Calculated properties

At the DFT (LDA) level, L10 CdPd shows a V/N of 15.9 Å3/atom. Experiment gives CdPd (P4/mmm) a volume of 16.64 Å³/atom (diffraction). At the WC level, greenockite (CdS) shows a V/N of 24.5 Å3/atom. Experiment gives CdS (P63mc) a volume of 25.12 Å³/atom (diffraction). According to DFT (PBEsol), cubic Li2S (at 3 GPa) has a V/N of 14.1 Å3/atom. When Li2S (Fm-3m) at ambient pressure is measured, the volume is 15.62 Å³/atom (diffraction). According to DFT (r2SCAN), Al3N2P [Imm2, No. 44] has a V/N of 13.1 Å3/atom. At the DFT (r2SCAN) level, L10 AuCu [P4/mmm, No. 123] shows a V/N of 14.5 Å3/atom. In the lab, AuCu (P4/mmm) shows a volume of 14.39 Å³/atom (diffraction). At the DFT (PBE) level, Na2PbO2 [I4/mmm] shows a V/N of 17.0 Å3/atom. At the PET-OMAD-S (machine-learned potential) level, GaIrLi2 [F-43m, No. 216] shows a V/N of 12.9 Å3/atom. In experiments on GaIrLi2 (Fm-3m), the volume is 13.77 Å³/atom (diffraction). At the revPBE+D3(BJ) level, hexagonal InN (+4.5% (0001) biaxial strain) shows a V/N of 16.5 Å3/atom. As measured, unstrained InN (P63mc) has a volume of 15.39 Å³/atom (diffraction). At the DFT (LDA) level, 3C-CSi [F-43m, No. 216] (-3.6% (001) biaxial strain) shows a V/N of 9.6 Å3/atom. As measured, unstrained CSi (F-43m) has a volume of 10.35 Å³/atom (diffraction). At the PET-OMAD-S (machine-learned potential) level, B1 INa (at 1.5 GPa) shows a V/N of 30.4 Å3/atom. Experimentally, INa (Fm-3m) at ambient pressure has a volume of 33.90 Å³/atom (diffraction). At the DFT (PBEsol) level, ordered In0.75Ga0.25P [P-43m, No. 215] shows a V/N of 24.0 Å3/atom. At the DFT (r2SCAN) level, hexagonal La2O2S [P-3m1, No. 164] (+2.4% (0001) biaxial strain) shows a V/N of 20.3 Å3/atom. Measurements on unstrained La2O2S (P-3m1) find a volume of 19.70 Å³/atom (diffraction). At the DFT (PBEsol) level, AsAuBa [P6_3/mmc, No. 194] shows a V/N of 26.5 Å3/atom. At the DFT (PBEsol) level, NbRh [P4/mmm, No. 123] shows a V/N of 15.3 Å3/atom. In the lab, it shows a volume of 15.38 Å³/atom (diffraction). At the PET-OMat-S (machine-learned potential) level, ordered Ga0.5Al0.5N [P4/mmm, No. 123] (under uniaxial strain of -1.5% in the [110] direction) shows a V/N of 9.0 Å3/atom. According to MEAM (force field), wurtzite AlN (under uniaxial strain of +0.75% in the [11-20] direction) has a V/N of 10.5 Å3/atom. In experiments on unstrained AlN (P63mc), the volume is 10.43 Å³/atom (diffraction). At the CHGNet 0.3.0 (machine-learned potential) level, CsAu [Pm-3m] (at 3 GPa) shows a V/N of 35.2 Å3/atom. Experimentally, CsAu (Pm-3m) at ambient pressure has a volume of 38.71 Å³/atom (diffraction). At the DFT (PBEsol) level, matlockite (PbFCl) [P4/nmm] shows a V/N of 19.8 Å3/atom. In the lab, PbFCl (P4/nmm) shows a volume of 20.32 Å³/atom (diffraction). According to r2SCAN+rVV10, orthorhombic SiS2 [Ibam] (+3.6% uniaxial strain along [100]) has a V/N of 24.4 Å3/atom. Measurements on unstrained SiS2 (Ibam) find a volume of 24.65 Å³/atom (diffraction). According to RPBE, BeS2Zn [P-4m2, No. 115] has a V/N of 17.8 Å3/atom. According to DFT (PBEsol), Al2IrLi [Fm-3m, No. 225] has a V/N of 13.5 Å3/atom. Measurements on it find a volume of 13.54 Å³/atom (diffraction). At the WC level, wurtzite ZnO [P63mc] (+3.6% biaxial strain in the (0001) plane) shows a V/N of 12.2 Å3/atom. Measurements on unstrained ZnO (P63mc) find a volume of 11.90 Å³/atom (293 K, diffraction). According to PET-OMAD-S (machine-learned potential), alpha-B [R-3m] (-2.4% biaxial strain in the (10-10) plane) has a V/N of 6.9 Å3/atom. In experiments on unstrained B (R-3m), the volume is 7.32 Å³/atom (diffraction). According to RPBE, Ag2IrPt [P4/mmm, No. 123] has a V/N of 16.8 Å3/atom.